Task: estimate the HSE06 hybrid DFT result for tetragonal BaCuSeF [P4/nmm].
Answer: computed least direct gap 2.61 eV, computed band gap with spin-orbit coupling 2.53 eV, density 6.00 g/cm³ and energy above competing phases -22 meV/atom
When it is measured, the band gap is 3.0 eV (298 K, bulk sample, undoped) and the band gap is 3.0 eV (optical measurement).

Q: What does HSE06 hybrid DFT give for LiCaH3 [P63/mmc]?
A: The computed least direct gap is 4.07 eV.

Q: What does HSE06 hybrid DFT give for orthorhombic SrB2O4 [Pbcn]?
A: The computed least direct gap is 6.84 eV, the computed band gap with spin-orbit coupling is 6.73 eV, the density is 3.30 g/cm³ and the energy above competing phases is 7 meV/atom.

Q: What does HSE06 hybrid DFT give for B7C4N7 [Cc]?
A: The computed least direct gap is 1.82 eV.

Task: estimate the HSE06 hybrid DFT result for hexagonal Cs2ZrTi3O9 [P63/m].
Answer: computed least direct gap 5.66 eV

Task: estimate the HSE06 hybrid DFT result for orthorhombic HfV2MoO10 [Pmn21].
Answer: computed least direct gap 3.44 eV

Q: What does HSE06 hybrid DFT give for SrZnSn2O6 [P42/nmc]?
A: The computed least direct gap is 3.17 eV.

Task: estimate the HSE06 hybrid DFT result for Sr4Bi6O19 [I23].
Answer: computed least direct gap 1.47 eV

Q: What does HSE06 hybrid DFT give for orthorhombic Ag3VS4 [Pmc21]?
A: The computed least direct gap is 1.32 eV and the computed band gap with spin-orbit coupling is 1.32 eV.

Q: What does r2SCAN+rVV10 give for orthorhombic Ba2CBi [Pbam]?
A: The computed least direct gap is 0.88 eV.

Task: estimate the HSE06 hybrid DFT result for orthorhombic BaWS4 [Pnna].
Answer: computed least direct gap 2.33 eV

Q: What does r2SCAN+rVV10 give for AlTe [C2/m]?
A: The computed least direct gap is 1.71 eV.

Q: What does HSE06 hybrid DFT give for monoclinic Cd2Zn4(NH2)3F9 [P21]?
A: The computed least direct gap is 4.61 eV, the computed band gap with spin-orbit coupling is 4.61 eV, the density is 3.83 g/cm³ and the energy above competing phases is 24 meV/atom.

Q: What does HSE06 hybrid DFT give for CdCN2 [R-3m]?
A: The computed least direct gap is 3.75 eV.

Task: estimate the HSE06 hybrid DFT result for rhombohedral La2PN [R-3m].
Answer: computed least direct gap 0.39 eV, computed band gap with spin-orbit coupling 0.06 eV, density 5.91 g/cm³ and energy above competing phases 135 meV/atom

Q: What does HSE06+D3 give for InGaAl2Sb4 [I-42m]?
A: The computed least direct gap is 1.57 eV, the computed band gap with spin-orbit coupling is 1.09 eV, the density is 5.16 g/cm³ and the energy above competing phases is 5 meV/atom.

Task: estimate the HSE06 hybrid DFT result for As2Te2S [R-3m].
Answer: computed least direct gap 1.09 eV

Q: What does r2SCAN+rVV10 give for AsO2 [Pnma]?
A: The computed least direct gap is 4.68 eV.

Task: estimate the HSE06 hybrid DFT result for orthorhombic Mg3In2AlP3Se2S [Pmc21].
Answer: computed least direct gap 2.55 eV

Task: estimate the HSE06 hybrid DFT result for orthorhombic BaCaZn2Ga2O7 [Pna21].
Answer: computed least direct gap 4.04 eV

Q: What does HSE06 hybrid DFT give for tetragonal AcOCl [P4/nmm]?
A: The computed least direct gap is 5.82 eV and the computed band gap with spin-orbit coupling is 5.71 eV.

Task: estimate the r2SCANh result for cubic Mg3N2 [Ia-3].
Answer: computed least direct gap 2.88 eV, density 2.76 g/cm³ and energy above competing phases -371 meV/atom
Experiment gives it a band gap of 2.8 eV and a density of 2.71 g/cm³ (body-centred cubic).

Task: estimate the HSE06 hybrid DFT result for orthorhombic Sr3ONF [Pnma].
Answer: computed least direct gap 2.92 eV, computed band gap with spin-orbit coupling 2.92 eV, density 4.73 g/cm³ and energy above competing phases 12 meV/atom

Task: estimate the HSE06 hybrid DFT result for MgAl3GeAsTe2 [P21].
Answer: computed least direct gap 1.70 eV, density 3.87 g/cm³ and energy above competing phases 55 meV/atom

Q: What does HSE06 hybrid DFT give for monoclinic CsAlTe2 [C2/c]?
A: The computed least direct gap is 3.08 eV and the computed band gap with spin-orbit coupling is 2.76 eV.

Q: What does HSE06 hybrid DFT give for monoclinic BaSrTaNbO7 [Cm]?
A: The computed least direct gap is 3.71 eV and the computed band gap with spin-orbit coupling is 3.24 eV.

Q: What does HSE06 hybrid DFT give for LuN [Fm-3m]?
A: The computed least direct gap is 1.54 eV and the computed band gap with spin-orbit coupling is 0.76 eV.
In the lab, it shows a smallest direct gap of 1.6 eV (optical interband edge) and a band gap of 1.55 eV (rock-salt).

Q: What does HSE06 hybrid DFT give for hexagonal CaS [P63/mmc]?
A: The computed least direct gap is 4.16 eV.
When CaS (phase not stated) is measured, the smallest direct gap is 5.34 eV (2 K, at X).

Task: estimate the r2SCAN+U result for orthorhombic CaMnHfO4 [Pmc21].
Answer: computed least direct gap 1.95 eV

Q: What does HSE06 hybrid DFT give for tetragonal HgIn2SnSe2S4 [I41/amd]?
A: The computed least direct gap is 1.37 eV.

Q: What does r2SCAN meta-GGA give for LiP3H2 [Pna21]?
A: The computed least direct gap is 2.47 eV.

Q: What does HSE06 hybrid DFT give for tetragonal TlBaBiTeO6 [P4/nmm]?
A: The computed least direct gap is 3.23 eV.